Computed values

At the LAK level, WMoSe2Te2 (P-6m2, #187) (+2.25% strain applied along the [1-100] axis) shows a me* of 0.47 m₀.

According to PET-MAD-S 1.6 (machine-learned potential), In2PSb (P-4m2, #115) (remark: without LO-TO splitting) has a highest Γ-point phonon frequency of 279 1/cm.

According to SevenNet-0 (machine-learned potential), orthorhombic barium fluoride has a formation energy per atom of -3.83 eV/atom. Measurements on BaF2 (fluorite type, Fm-3m) find a formation enthalpy of -287 kcal/mol (298 K).

According to HSE06@PBE, a nanosheet of zinc thioaluminate has a computed bandgap energy of 2.63 eV.

At the optB88-vdW level, NaNbN2 (R-3m) (-1% uniaxial strain along [1-100]) shows a volume of 12.0 Å3/atom.

At the PBE level, monoclinic WO3 (P21/c) (remark: doubtful: the cell's symmetry or starting geometry may have kept it from a lower structure) shows a me* of 0.35 m₀. In the lab, it shows an electron mass of 0.9 m_e (298 K, approximate value).

According to bond-order (force field), Cd4SeTe3 (P3m1, #156) (biaxially strained by +1% in the (0001) plane) has a strain energy of 1.505 meV per atom and a mean biaxial stress (tension positive) of 0.733 GPa.

According to PBE, alpha-silicon nitride (P31c, #159) (biaxially strained by -1.5% in the (0001) plane) (remark: doubtful) has a directional harmonic mean hole mass ⟨1/mh*⟩⁻¹ of 1.500 m₀ and a strain energy of 7.304 meV per atom.

At the PET-MAD-S 1.6 (machine-learned potential) level, Zr2CN (P4/mmm, #123) (+2.25% strain applied along the [100] axis) shows a strain energy of 6.500 meV per atom and a σ (uniaxial, tension positive) of 7.439 GPa.

According to Tersoff (force field), 2H-germanium (+1% strain applied along the [11-20] axis) has a volume of 22.8 Å3/atom. As measured, unstrained Ge (Fd-3m) has a volume of 22.63 Å³/atom (diffraction).

According to r2SCAN, Ag2AuSn (Fm-3m, #225) has a near-Fermi-level density of states (DOS, window half-width ≈ 0.2 eV) of 0.279 states/eV per atom and a mean Fermi velocity ⟨vF⟩ of 11.66 10⁵ m/s.

According to PBE+D3(BJ), InGa5Se4S2 (Cm) (+1.2% biaxial strain in the (100) plane) has a computed bandgap energy of 0.81 eV.

At the optB88-vdW level, Si5C (I-4m2, #119) shows a near-Fermi-level density of states (DOS, window half-width ≈ 0.2 eV) of 0.025 states/eV per atom.

According to PBE+D3(BJ), WMoSTe2Se (Pmn2_1, #31) has a directional harmonic mean hole mass ⟨1/mh*⟩⁻¹ of 1.116 m₀.

At the PBEsol level, In3Ga2AlP6 (P3m1, #156) shows a volume of 22.7 Å3/atom.

According to r2SCAN, RuSn2 (I4/mcm) has a volume of 19.6 Å3/atom. As measured, it has a volume of 19.37 Å³/atom (diffraction).

At the SevenNet-l3i5 (machine-learned potential) level, InGaNAs (P3m1, #156) shows a G_Hill of 24.33 GPa, a Young's modulus (Voigt–Reuss–Hill average) of 65.00 GPa, an elastic modulus C11 of 104.6 GPa, an elastic modulus C12 of 55.12 GPa, an elastic modulus C13 of 36.90 GPa and an elastic modulus C33 of 127.3 GPa.

At the HSE06@PBE level, AlCl3 (C2/m) (+2.4% biaxial strain in the (001) plane, other dimensions held) shows a computed bandgap energy of 6.52 eV.

According to PET-OMat-S+D3(BJ) (machine-learned potential), sphalerite (zinc sulfide) has a bulk elastic modulus of 76 GPa. When it is measured, the bulk modulus is 77.1 GPa.

According to PBE+U, Ba2CaV3O9 (C2/m, #12) has a volume of 13.6 Å3/atom.

At the PBEsol level, TaNbC (P3m1, #156) (P3m1 ordering, 33% unlike pairs) shows a formation energy per atom of -0.61 eV/atom.

At the LDA level, Suzuki phase Na6MnCl8 (+3% strain applied along the [110] axis) (remark: doubtful) shows a directional harmonic mean hole mass ⟨1/mh*⟩⁻¹ of 3.944 m₀.

According to LDA, fluorite iridium oxide (remark: doubtful: it includes the strain energy of another functional's geometry) has a formation energy per atom of -0.77 eV/atom. Measurements on IrO2 (P42/mnm) find a formation enthalpy of -250 kJ/mol, or -0.86 eV/atom.

At the MS2 level, SiF4 (I4/mmm) (at 2 GPa) shows a me* of 0.59 m₀.